{"compound": "hexagonal NbP", "space_group": "P6_3/mmc", "method": "PET-OMAD-S (machine-learned potential)", "bulk modulus [GPa]": 179, "observed": "NbP (I41md): bulk modulus = 207 GPa (synchrotron XRD in a diamond anvil cell)"}
{"compound": "hexagonal MnP2O7", "space_group": "P6_3/m", "system": "no spin", "method": "LDA", "remark": "doubtful: it includes the strain energy of another functional's geometry", "energy relative to the FM-initialized state [meV per Mn atom]": 1476}